Calculated properties

DFT (r2SCAN) gives rhombohedral RhTi$_{3}$Hf$_{2}$ in R$\bar{3}$m a volume of 18 A^3/atom.
Experimentally, C22H12MnO8 (P-1) has a volume of 10.54 Å³/atom (298 K, diffraction). r2SCAN+rVV10 gives C22H12MnO8 in P-1 a volume of 10 A^3/atom.
When Cu15Si4 (I-43d) is measured, the volume is 11.99 Å³/atom (diffraction). DFT (r2SCAN) predicts that Cu15Si4 in I-43d has a volume of 12 A^3/atom.
DFT (r2SCAN) gives orthorhombic NaP$_{5}$ in Pnma a volume of 21 A^3/atom.